DFT results

compound  symmetry  expt.  theory  formation energy per atom [eV atom⁻¹]
ScHf3Cu2  P4mm  -  DFT (r2SCAN)  -0.11
La₂AuAl  P4/mmm, #123  -  DFT (r2SCAN)  -0.60
KAg₂LaCl₆  R3, #146  -  r²SCAN+rVV10  -1.81
NiPtAl2  P4/mmm  -  DFT (r2SCAN)  -0.82
Ag4HfSe4  I-42m  -  r²SCAN+rVV10  -0.50
CaMg₅Ag₂  Immm, #71  -  DFT (r2SCAN)  -0.13
Sr₂Zn₅Al₃  P-4m2, #115  -  DFT (r2SCAN)  -0.25
Ag₃OsCl₈  C222, #21  -  r²SCAN+rVV10  -0.66
Sc₂MgCSb  P4/mmm, #123  -  DFT (r2SCAN)  -0.73
V₂Ni₂₁B₆  Fm-3m, #225  -  DFT (r2SCAN)  -0.27
Sr2Au3GaGe4  P-4m2  -  DFT (r2SCAN)  -0.50
LaSc  P4/mmm  -  DFT (r2SCAN)  0.07
NdS2  P4/nmm  NdS2 (phase not stated): formation enthalpy -138.8 kcal/mol (298 K)  DFT (r2SCAN)  -1.93
C₂₂H₁₈N₄O₂  P-1, #2  -  r²SCAN+rVV10  -0.07
In₂HfI₂Br₄  C2/m, #12  -  r²SCAN+rVV10  -1.09
ordered Sn₂.₅Ge₀.₅Sb₂  I4/mmm, #139  -  r²SCAN+rVV10  0.06
Hf₂ZrCu₄Si₄  Immm, #71  -  DFT (r2SCAN)  -0.57
Fe₂Rh₅Sn  Pbam, #55  -  DFT (r2SCAN)  -0.21
La5Se4S  I4/mmm  -  r²SCAN+rVV10  -2.30
Fe₃Rh₂  C2/m, #12  -  DFT (r2SCAN)  -0.14
Y6RuSn2  P-62m  -  DFT (r2SCAN)  -0.60
Ni3FeTe4  P-43m  -  DFT (r2SCAN)  -0.13
Hf₂GaBi₃  P-4m2, #115  -  DFT (r2SCAN)  -0.20
AgCu₂MgO₂(SeO₄)₂  P1, #1  -  r²SCAN+U  -0.94
BaPd3Sn2  P6/mmm  -  DFT (r2SCAN)  -0.65
RbCuPa₂S₅  I4/mcm, #140  -  DFT (r2SCAN)  -1.62
Cs₃Cu₂HgF₉  C2, #5  -  r²SCAN+U  -2.31
Ca₂Sc₃Pt₄  P2₁/c, #14  -  DFT (r2SCAN)  -1.15
YAg₂  I4/mmm, #139  formation enthalpy -79.8 kJ/mol (high-temperature direct synthesis calorimetry)  DFT (r2SCAN)  -0.32
SrGa₂I₄  C2/m, #12  -  r²SCAN+rVV10  -0.94
BaLa₄Ti₄O₁₅  P3c1, #158  -  DFT (r2SCAN)  -3.60
Gd₂MoO₃(SeO₃)₃  P-1, #2  -  DFT (r2SCAN)  -2.04